Simulation summary

Crystal  Space group  System  Theory  Remark  Result  observed
triclinic C10H12Sb2O4  P-1, #2  -  DSH  -  calculated band gap 5.71 eV  -
tetragonal La5BaSe8  I-4, #82  -  r²SCAN  -  mean density of states in a window of roughly ±0.4 eV centred on EF 0.676 states/eV per atom; Hill-averaged shear modulus GH 29.02 GPa; E_VRH 75.11 GPa; elastic modulus C11 107.1 GPa; elastic modulus C12 38.37 GPa; elastic modulus C13 36.41 GPa  -
monoclinic ordered In0.75Ga0.25S  Cm, #8  under biaxial strain of +2% in the (100) plane, other dimensions fixed  TASK  -  calculated band gap 1.70 eV  -
rhombohedral SrCdPBr  R3m, #160  -  PET-OMat-S (machine-learned potential)  -  lowest optical-branch frequency at the BZ center (negative for an imaginary mode) 73.67 1/cm  -
rock-salt InAs  Fm-3m  -  LDA  -  V/N 21.9 Å³/atom  InAs (F-43m): volume = 27.79 Å³/atom (diffraction)
tetragonal AlPd4Mg3  I4/mmm, #139  -  WC  -  mean density of states in a window of roughly ±0.2 eV centred on EF 0.394 states/eV per atom  -
trigonal Al3Mn4Hf2  P-3m1, #164  ferromagnetic configuration  WC  -  V/N 14.0 Å³/atom  -
LiTaO2  P3m1  P3m1 order with 38% unlike pairs  r²SCAN  -  V/N 10.0 Å³/atom  -
2H-MoTe2  P63/mmc  +0.75% biaxial strain in the (11-20) plane  HISS  doubtful  hole effective mass (harmonic mean over directions) 1.106 mₑ  -
Hf3Pt  Pm-3n  -  PBEsol  -  lowest optical-branch frequency at the BZ center (negative for an imaginary mode) 75.88 1/cm  -
monoclinic MoCr2Te6  C2/m, #12  cell parameters taken from V2MoTe6  PBEsol+DMFT  -  highest long-lived on-site d-electron moment in the paramagnetic (PM) phase 2.726 Bohr magnetons; largest unscreened (instantaneous) d-shell local moment 3.119 Bohr magnetons  -
orthorhombic HgGe2SnSe4  Cmmm, #65  -  r²SCAN  -  mean density of states in a window of roughly ±0.2 eV centred on EF 0.184 states/eV per atom  -